Simulation summary

PET-OMat-S (machine-learned potential) run on Ba₂N (dibarium nitride) in No. 166, P = 2 GPa finished: volume per atom = 32.0 Å³/atom [experiment: Ba2N (R-3m) at ambient pressure: volume = 35.03 Å³/atom (293 K, diffraction)]
DFT (PBEsol) run on zinc-blende ZnSe in F-43m, +1% biaxial strain in the (001) plane finished: volume per atom = 22.5 Å³/atom [experiment: unstrained ZnSe (F-43m): volume = 22.76 Å³/atom (diffraction)]
PET-MAD-S 1.6+D3(BJ) (machine-learned potential) run on LiAsF₆ (lithium hexafluoroarsenate(V)) in No. 148 finished: volume per atom = 11.1 Å³/atom
r2SCAN meta-GGA run on ε-titanium dihydride, P = 7.5 GPa finished: volume per atom = 6.8 Å³/atom [experiment: TiH2 (I4/mmm) at ambient pressure: volume = 7.25 Å³/atom (diffraction)]
DFT (PBEsol) run on NiAl (nickel monoaluminide) in No. 166 finished: volume per atom = 12.2 Å³/atom [experiment: NiAl (Pm-3m): volume = 11.96 Å³/atom (diffraction)]
DFT (PBEsol) run on Cu₃Rh intermetallic in No. 221 finished: volume per atom = 12.0 Å³/atom
r2SCAN meta-GGA run on rock-salt NaCl in Fm-3m, -0.75% biaxial strain in the (001) plane finished: volume per atom = 21.7 Å³/atom [experiment: unstrained NaCl (Fm-3m): volume = 22.43 Å³/atom (298 K, diffraction)]
PET-MAD-S 1.6 (machine-learned potential) run on Na in Im-3m, +1% biaxial strain in the (110) plane finished: volume per atom = 38.1 Å³/atom [experiment: unstrained Na (Im-3m): volume = 37.71 Å³/atom (5 K, diffraction)]